DFT results

Formula & Space group & Theory & Remark & Result & experiment \\
\hline
Mo3Rh2Cu3 & P-4m2 & PET-OMat-S (machine-learned potential) & - & stiffness matrix element C44 93.05 GPa; Poisson's ratio (Hill) 0.369; longitudinal acoustic velocity (polycrystalline average) 5.295 km/s; v$_t$ (polycrystal) 2.415 km/s; Debye temperature from elastic wave velocities 336.6 K & - \\
TaNb3C2N2 & P3m1 & SevenNet-0 (machine-learned potential) & - & stiffness matrix element C44 92.65 GPa; Poisson's ratio (Hill) 0.305; longitudinal acoustic velocity (polycrystalline average) 6.824 km/s; v$_t$ (polycrystal) 3.616 km/s; Debye temperature from elastic wave velocities 533.7 K & - \\
CdPbTe$_2$ & R$\bar{3}$m & PET-OMAD-S (machine-learned potential) & - & stiffness matrix element C44 25.13 GPa; Poisson's ratio (Hill) 0.296; longitudinal acoustic velocity (polycrystalline average) 3.024 km/s; v$_t$ (polycrystal) 1.628 km/s; Debye temperature from elastic wave velocities 174.3 K & - \\
BeLi$_2$Cl$_4$ & I$\bar{4}$2m & PET-OMAD-S (machine-learned potential) & - & stiffness matrix element C44 9.78 GPa; Poisson's ratio (Hill) 0.344; longitudinal acoustic velocity (polycrystalline average) 3.720 km/s; v$_t$ (polycrystal) 1.814 km/s; Debye temperature from elastic wave velocities 218.3 K & - \\
ZrCuPdAl & F$\bar{4}$3m & GGA-PBEsol & - & stiffness matrix element C44 50.29 GPa; isotropically averaged Drude plasma energy 3.727 eV; orientationally averaged ρλ figure of merit 17.21 10⁻¹⁶ Ω m²; Poisson's ratio (Hill) 0.391; longitudinal acoustic velocity (polycrystalline average) 5.119 km/s; v$_t$ (polycrystal) 2.163 km/s & - \\
TiPd$_4$ & I4/m & MACE-MPA-0 (machine-learned potential) & - & stiffness matrix element C44 86.31 GPa; Poisson's ratio (Hill) 0.353; longitudinal acoustic velocity (polycrystalline average) 4.750 km/s; v$_t$ (polycrystal) 2.265 km/s; Debye temperature from elastic wave velocities 305.6 K & - \\
CsKYInCl$_6$ & R3 & PET-MAD-S 1.6 (machine-learned potential) & - & stiffness matrix element C44 5.90 GPa; Poisson's ratio (Hill) 0.342; longitudinal acoustic velocity (polycrystalline average) 2.887 km/s; v$_t$ (polycrystal) 1.414 km/s; Debye temperature from elastic wave velocities 145.6 K & - \\
LaNi$_2$Si$_2$ & I4/mmm & PET-OMAD-S (machine-learned potential) & - & stiffness matrix element C44 82.02 GPa; Poisson's ratio (Hill) 0.289; longitudinal acoustic velocity (polycrystalline average) 5.461 km/s; v$_t$ (polycrystal) 2.976 km/s; Debye temperature from elastic wave velocities 393.5 K & - \\
Pd$_2$AgZn$_6$ & P$\bar{6}$2m & MACE-MPA-0 (machine-learned potential) & - & stiffness matrix element C44 14.06 GPa; Poisson's ratio (Hill) 0.395; longitudinal acoustic velocity (polycrystalline average) 3.793 km/s; v$_t$ (polycrystal) 1.579 km/s; Debye temperature from elastic wave velocities 214.3 K & - \\
ZnHfN$_2$ & I$\bar{4}$2d & PET-MAD-S 1.6 (machine-learned potential) & - & stiffness matrix element C44 80.17 GPa; Poisson's ratio (Hill) 0.337; longitudinal acoustic velocity (polycrystalline average) 5.099 km/s; v$_t$ (polycrystal) 2.526 km/s; Debye temperature from elastic wave velocities 356.1 K & - \\
TiIrZnAl & F$\bar{4}$3m & GGA-PBEsol & - & stiffness matrix element C44 118.9 GPa; Poisson's ratio (Hill) 0.377 & - \\
ScIn$_2$N$_3$ & P$\bar{3}$m1 & PET-OMat-S+D3(BJ) (machine-learned potential) & - & stiffness matrix element C44 90.60 GPa; Poisson's ratio (Hill) 0.260; longitudinal acoustic velocity (polycrystalline average) 6.681 km/s; v$_t$ (polycrystal) 3.807 km/s; Debye temperature from elastic wave velocities 547.0 K & - \\
BaSn2N2 & R-3m & rev-vdW-DF2 & - & stiffness matrix element C44 45.45 GPa; Poisson's ratio (Hill) 0.269 & - \\
Rb4CdP2 & R-3m & SevenNet-0 (machine-learned potential) & - & stiffness matrix element C44 6.08 GPa; Poisson's ratio (Hill) 0.296; longitudinal acoustic velocity (polycrystalline average) 2.729 km/s; v$_t$ (polycrystal) 1.469 km/s; Debye temperature from elastic wave velocities 140.1 K & - \\
AuPbBi & F$\bar{4}$3m & PBEsol+SOC & - & stiffness matrix element C44 5.44 GPa; Poisson's ratio (Hill) 0.423; longitudinal acoustic velocity (polycrystalline average) 2.550 km/s; v$_t$ (polycrystal) 0.932 km/s; Debye temperature from elastic wave velocities 104.0 K & - \\
PdSn$_2$ & Fm$\bar{3}$m & HSE & - & stiffness matrix element C44 23.43 GPa; Poisson's ratio (Hill) 0.378; longitudinal acoustic velocity (polycrystalline average) 3.809 km/s; v$_t$ (polycrystal) 1.686 km/s; Debye temperature from elastic wave velocities 200.7 K & PdSn2 (tetragonal, I41/acd): Debye temperature = 172.2 K (calorimetric, low-temperature heat capacity) \\
Pb$_3$HgSe$_3$Te & R3m & GFN1-xTB (tight binding) & doubtful: the cell is unstable against strain in DFT & stiffness matrix element C44 75.45 GPa; Poisson's ratio (Hill) 0.300; longitudinal acoustic velocity (polycrystalline average) 3.847 km/s; v$_t$ (polycrystal) 2.054 km/s; Debye temperature from elastic wave velocities 230.1 K & - \\
Ta2W2Co & I4/mmm & PET-OMat-S (machine-learned potential) & not the ground state & stiffness matrix element C44 73.74 GPa; Poisson's ratio (Hill) 0.351; longitudinal acoustic velocity (polycrystalline average) 4.534 km/s; v$_t$ (polycrystal) 2.175 km/s; Debye temperature from elastic wave velocities 289.3 K & - \\
IrCo$_3$Si$_4$ & R3 & GGA-PBEsol & - & stiffness matrix element C44 106.2 GPa; Poisson's ratio (Hill) 0.312; longitudinal acoustic velocity (polycrystalline average) 6.653 km/s; v$_t$ (polycrystal) 3.480 km/s; Debye temperature from elastic wave velocities 516.3 K & - \\
KLaSrF$_6$ & P3 & PET-MAD-S 1.6 (machine-learned potential) & doubtful & stiffness matrix element C44 31.41 GPa; Poisson's ratio (Hill) 0.305; longitudinal acoustic velocity (polycrystalline average) 4.918 km/s; v$_t$ (polycrystal) 2.604 km/s; Debye temperature from elastic wave velocities 350.1 K & - \\
Rh2ZnGa & P4/mmm & PET-MAD-S 1.6 (machine-learned potential) & - & stiffness matrix element C44 91.45 GPa; Poisson's ratio (Hill) 0.291; longitudinal acoustic velocity (polycrystalline average) 5.314 km/s; v$_t$ (polycrystal) 2.885 km/s; Debye temperature from elastic wave velocities 403.7 K & - \\
NbW$_3$ & P4/mmm & PET-MAD-S 1.6 (machine-learned potential) & - & stiffness matrix element C44 101.3 GPa; Poisson's ratio (Hill) 0.281; longitudinal acoustic velocity (polycrystalline average) 4.555 km/s; v$_t$ (polycrystal) 2.512 km/s; Debye temperature from elastic wave velocities 327.8 K & - \\
MgCo$_3$Al$_2$ & P4/mmm & PET-OMat-S (machine-learned potential) & - & stiffness matrix element C44 114.0 GPa; Poisson's ratio (Hill) 0.222; longitudinal acoustic velocity (polycrystalline average) 6.795 km/s; v$_t$ (polycrystal) 4.064 km/s; Debye temperature from elastic wave velocities 580.4 K & - \\
ordered Rb$_{0.5}$K$_{1.5}$O & P$\bar{4}$m2 & PET-OMAD-S (machine-learned potential) & - & stiffness matrix element C44 4.52 GPa; Poisson's ratio (Hill) 0.357; longitudinal acoustic velocity (polycrystalline average) 3.883 km/s; v$_t$ (polycrystal) 1.830 km/s; Debye temperature from elastic wave velocities 218.3 K & - \\
rhombohedral CsTlI2 & R3m & PET-MAD-S 1.6 (machine-learned potential) & - & stiffness matrix element C44 9.41 GPa; Poisson's ratio (Hill) 0.331; longitudinal acoustic velocity (polycrystalline average) 1.918 km/s; v$_t$ (polycrystal) 0.963 km/s; Debye temperature from elastic wave velocities 87.20 K & - \\
Cs$_2$AuBr & R$\bar{3}$m & SevenNet-0 (machine-learned potential) & - & stiffness matrix element C44 4.88 GPa; Poisson's ratio (Hill) 0.395; longitudinal acoustic velocity (polycrystalline average) 1.641 km/s; v$_t$ (polycrystal) 0.684 km/s; Debye temperature from elastic wave velocities 61.96 K & - \\
HfZrSi & P63/mmc & PET-OMat-S (machine-learned potential) & - & stiffness matrix element C44 68.26 GPa; Poisson's ratio (Hill) 0.304; longitudinal acoustic velocity (polycrystalline average) 4.789 km/s; v$_t$ (polycrystal) 2.541 km/s; Debye temperature from elastic wave velocities 317.9 K & - \\
Ga$_3$Al$_2$BP$_6$ & P3m1 & GFN1-xTB (tight binding) & - & stiffness matrix element C44 36.08 GPa; Poisson's ratio (Hill) 0.285; hardness (Vickers, empirical estimate) 5.904 GPa; longitudinal acoustic velocity (polycrystalline average) 6.457 km/s; v$_t$ (polycrystal) 3.541 km/s; Debye temperature from elastic wave velocities 430.1 K & - \\
NbHfC & P3m1 & PET-MAD-S 1.6 (machine-learned potential) & doubtful: the cell is unstable against strain in DFT & stiffness matrix element C44 43.11 GPa; Poisson's ratio (Hill) 0.309; longitudinal acoustic velocity (polycrystalline average) 5.014 km/s; v$_t$ (polycrystal) 2.635 km/s; Debye temperature from elastic wave velocities 355.9 K & - \\
Pb$_4$CdSe$_5$ & R$\bar{3}$m & PET-OMAD-S (machine-learned potential) & - & stiffness matrix element C44 31.06 GPa; Poisson's ratio (Hill) 0.330; longitudinal acoustic velocity (polycrystalline average) 3.074 km/s; v$_t$ (polycrystal) 1.550 km/s; Debye temperature from elastic wave velocities 172.3 K & - \\
MoCu$_2$Au$_2$ & P$\bar{3}$m1 & SevenNet-l3i5 (machine-learned potential) & - & stiffness matrix element C44 6.34 GPa; Poisson's ratio (Hill) 0.431 & - \\
Ga$_4$P$_2$AsSb & P$\bar{4}$2m & GFN1-xTB (tight binding) & - & stiffness matrix element C44 36.32 GPa; Poisson's ratio (Hill) 0.308; hardness (Vickers, empirical estimate) 4.217 GPa; longitudinal acoustic velocity (polycrystalline average) 4.686 km/s; v$_t$ (polycrystal) 2.469 km/s; Debye temperature from elastic wave velocities 283.5 K & - \\